Formula & Symmetry & Case & Method & Remark & Result & observed \\
\hline
ScAgSn$_2$ & P4/mmm, No. 123 & compare: mixture & RPBE against the same mixture relaxed again & - & energy above the competing-phase mixture (RPBE) 14 meV atom⁻¹ & - \\
(010)-oriented CaSmMgNbO$_6$ surface & Pc, No. 7 & - & r²SCAN & - & E$_{surf}$ 1.36 J/m^2 & - \\
Ge$_2$Sb$_2$Se$_5$ & P$\bar{3}$m1, No. 164 & - & r²SCAN+D4 & - & density ρ 5.78 g/cm^3; ΔE vs. competing phases 45 meV atom⁻¹ & - \\
calcium metagermanate (CaGeO$_3$) & Pbca, No. 61 & - & HSE06 & - & calculated VBM–CBM gap 5.10 eV & - \\
WRu7 & P-6m2 & - & r²SCAN & - & density ρ 13.43 g/cm^3; ΔE vs. competing phases -5 meV atom⁻¹; cohesive energy E$_c$ 6.54 eV per atom; N(E$_F$) 0.76 per eV per atom & - \\
LaSeS & P2$_1$/c, No. 14 & - & r²SCAN+rVV10 & - & density ρ 5.70 g/cm^3; ΔE vs. competing phases -17 meV atom⁻¹; cohesive energy E$_c$ 5.47 eV per atom; N(E$_F$) 0.02 per eV per atom & - \\
alpha-manganese(II,III) oxide & - & gap: HSE06, wavelength: 193, thickness: 500 & r²SCAN+U & - & calculated Kane energy at the minimum direct band gap 0.16 eV & - \\
Sc2HfO5 & Cmcm & gap: G0W0, wavelength: 355, thickness: 500 & r²SCAN with independent particles and G0W0's gap & - & polarization anisotropy of the absorption onset 0.19 eV; linear absorption coefficient at a wavelength of 355 nm 0.00 per μm; maximum theoretical power conversion efficiency (PCE) of a solar absorber layer 500 nm thick 0.0 %; independent-particle electronic dielectric constant 3.46; reciprocal dispersive power 54.0 & - \\
PbTi$_2$O$_6$ & Pbcn, No. 60 & - & r²SCANh, of the electrons alone, at long wavelengths & - & Δn 0.138; index of refraction 2.451 & - \\
β-iron(II) molybdate & - & - & r²SCAN+U & - & calculated Kane energy at the minimum direct band gap 0.01 eV; calculated energy of the absorption threshold above the fundamental gap 0.29 eV; Δn(589 nm) 0.167; real part of the complex refractive index at 589 nm 2.48 & - \\
LiCrMo$_2$O$_8$ & P$\bar{1}$, No. 2 & - & r²SCAN+U, with HSE06's ε∞ & - & static k value 9.0 & - \\
Mg$_2$ZnTe$_3$ & Cc, No. 9 & temperature: 300, mass of: Zn, mass: 24.3 & Boltzmann equation in r²SCAN+rVV10, with Zn's mass set to 24.3 & - & directionally averaged κ$_L$ at 300 K from the r2SCAN phonon BTE with one element's mass altered 10.53 W m⁻¹ K⁻¹; lattice thermal conductivity along the most conductive direction at 300 K (BTE, r2SCAN, atomic mass of one element changed) 11.36 W m⁻¹ K⁻¹; r2SCAN BTE phonon thermal conductivity κ$_{ph}$ in the direction of poorest heat conduction at 300 K, with one element assigned a different mass 9.64 W m⁻¹ K⁻¹; r2SCAN-BTE phonon thermal conductivity anisotropy factor (highest/lowest direction) at 300 K after changing the atomic mass of one element 1.18; r2SCAN BTE isotope-pure κ$_{ph}$ at T = 300 K, averaged over directions, with one element assigned a different mass 10.90 W m⁻¹ K⁻¹; mean relative phonon linewidth at 300 K (BTE, r2SCAN, one element's mass changed) 0.86 % & - \\
monoclinic aluminum niobate & - & temperature: 300, mass of: Al, mass: 87.6 & Boltzmann equation in r²SCAN, with Al's mass set to 87.6 & - & directionally averaged κ$_L$ at 300 K from the r2SCAN phonon BTE with one element's mass altered 14.36 W m⁻¹ K⁻¹; lattice thermal conductivity along the most conductive direction at 300 K (BTE, r2SCAN, atomic mass of one element changed) 16.57 W m⁻¹ K⁻¹; r2SCAN BTE phonon thermal conductivity κ$_{ph}$ in the direction of poorest heat conduction at 300 K, with one element assigned a different mass 12.37 W m⁻¹ K⁻¹; r2SCAN-BTE phonon thermal conductivity anisotropy factor (highest/lowest direction) at 300 K after changing the atomic mass of one element 1.34; r2SCAN BTE isotope-pure κ$_{ph}$ at T = 300 K, averaged over directions, with one element assigned a different mass 14.37 W m⁻¹ K⁻¹; mean relative phonon linewidth at 300 K (BTE, r2SCAN, one element's mass changed) 1.37 % & - \\
AgCdInS3 & Cm & - & a model fitted to full electron-phonon transport (PBEsol, on bands fitted to HSE06's, with spin-orbit coupling) & not converged & peak directionally averaged thermoelectric power factor for holes, predicted by a model fit to full matrix elements 11 μW/(cm K²) & - \\
CsKAg$_2$Te$_2$ & P$\bar{3}$m1, No. 164 & - & PBEsol, with HSE06's band energies & - & percentage of hole resistivity due to acoustic phonon scattering (rounded to the nearest 5%) 0.00 %; momentum relaxation time τ$_m$ for holes 30 fs; hole mobility parallel to the c axis of a uniaxial crystal 24 cm2/V·s; mobility of holes along the most favourable axis, computed using full matrix elements 340 cm2/V·s; abs(S) at n$_h$ = 10¹⁸ cm⁻³ (same model) 350 μV/K; m*$_{DOS}$,h (HSE06 bands) 0.36 m₀ & - \\
Pb$_2$Sb$_2$Te$_4$S & P$\bar{3}$m1, No. 164 & temperature: 600, bands: hse06, carriers: electrons, doping: 19 & perturbation theory (r²SCAN) & - & high-frequency dielectric constant used as input to AMSET 25.7 & - \\
Sc$_4$SbS$_2$ & C2/m, No. 12 & - & r²SCAN+rVV10 & - & energy width of the hyperbolic regime 0.00 eV; CIE 1976 a,b chroma 7; L* value 73.5; CIE a* 0.00; b* 7; smallest principal plasma frequency ħω_p 2.14 eV & - \\
wurtzite magnesium telluride & P6$_3$mc, No. 186 & - & Boltzmann equation in r²SCAN+rVV10 & - & off-diagonal share of the lattice thermal conductivity at 300 K from r2SCAN Boltzmann transport 0.00 %; ratio of maximum to minimum directional lattice thermal conductivity at 300 K from the Boltzmann transport equation with the r2SCAN functional 1.20; worst-direction phonon thermal conductivity k$_{ph}$ at 300 K (Boltzmann transport, r2SCAN) 12.61 W m⁻¹ K⁻¹; average relative linewidth ⟨Γ/ω⟩ at 300 K from the r2SCAN phonon Boltzmann equation 0.90 %; average lattice thermal conductivity at 300 K (r2SCAN+rVV10) 13.4 W m⁻¹ K⁻¹ & - \\
orthorhombic germanium selenide & - & - & HSE06 & - & calculated VBM–CBM gap 1.09 eV & band gap = 1.0 eV (single crystal, optical absorption) \\
(130)-oriented Cs$_2$Au$_4$Cd$_5$ surface & Fmmm, No. 69 & - & r²SCAN & - & work function Φ 2.87 eV & - \\
Cr5(PO4)4 & P-1 & - & r²SCAN, with a whole hole & - & O K-edge XANES first-peak cross section (full core hole) 1.737 Mb; full-core-hole first-peak position in O 1s XAS 537.44 eV; O K-edge energy at the first inflection point (full core hole) 532.2 eV; position of the oxygen K-edge absorption maximum in the full core-hole (FCH) approximation 537.4 eV & - \\
O3-NaScO$_2$ & - & - & r²SCAN & without LO-TO splitting & highest Γ-point phonon frequency 542 cm-1 & - \\
CuS2Br6 & P-1 & (01-1) surface & r²SCAN+rVV10 & - & E$_{surf}$ 0.18 J/m^2 & - \\
defect chalcopyrite zinc gallium telluride & - & - & r²SCAN & - & volume per atom 30.8 Å3/atom & - \\
Bi$_3$GeS$_6$ & Cmc2$_1$, No. 36 & - & r²SCAN+rVV10 & - & density ρ 5.91 g/cm^3; ΔE vs. competing phases 98 meV atom⁻¹; cohesive energy E$_c$ 3.33 eV per atom; N(E$_F$) 0.41 per eV per atom & - \\
NiAs-type TiSb & P63/mmc & - & r²SCAN, from the Fermi surface & - & average plasma frequency 2.86 eV & - \\
Ca$_2$RuH$_6$ & Fm$\bar{3}$m, No. 225 & - & r²SCAN & - & a-axis lattice thermal conductivity at 300 K (r2SCAN, phonon BTE) 17.33 W m⁻¹ K⁻¹; b-axis lattice thermal conductivity at 300 K from the Boltzmann transport equation with r2SCAN 17.33 W m⁻¹ K⁻¹; c-axis lattice thermal conductivity at 300 K from the Boltzmann transport equation with r2SCAN 17.33 W m⁻¹ K⁻¹; phonon MFP at 50% of cumulative κ$_L$ at 300 K from the Boltzmann transport equation with r2SCAN 45.3 nm; lattice contribution to the thermal conductivity at 300 K (directional average, single isotope per element, r2SCAN + BTE) 19.21 W m⁻¹ K⁻¹; r2SCAN BTE 4ph share of heat-carrying phonon scattering at T = 300 K 16.6 % & - \\
Hf$_3$ZrO & C2/c, No. 15 & - & r²SCAN & - & formation energy from the elements -1.19 eV per atom & - \\
TaNb$_3$V$_4$O$_{20}$ & Pm, No. 6 & - & a fit to the RPA's screening (on r²SCAN's bands) & - & range-separation parameter 1.18 Å⁻¹ & - \\
ordered In$_{0.5}$Al$_{0.5}$Se & I4/mcm, No. 140 & - & HSE06 & - & magnetic moment per atom 0.00 μB per atom & - \\
(111)-oriented Zr$_4$Os$_2$N surface & Fd$\bar{3}$m, No. 227 & - & r²SCAN & - & E$_{surf}$ 2.28 J/m^2 & - \\
Sb$_2$OSe$_2$ & C2/m, No. 12 & - & Boltzmann equation in r²SCAN+rVV10 & - & off-diagonal share of the lattice thermal conductivity at 300 K from r2SCAN Boltzmann transport 9.75 %; ratio of maximum to minimum directional lattice thermal conductivity at 300 K from the Boltzmann transport equation with the r2SCAN functional 5.46; worst-direction phonon thermal conductivity k$_{ph}$ at 300 K (Boltzmann transport, r2SCAN) 0.84 W m⁻¹ K⁻¹; average relative linewidth ⟨Γ/ω⟩ at 300 K from the r2SCAN phonon Boltzmann equation 5.21 %; average lattice thermal conductivity at 300 K (r2SCAN+rVV10) 2.15 W m⁻¹ K⁻¹ & - \\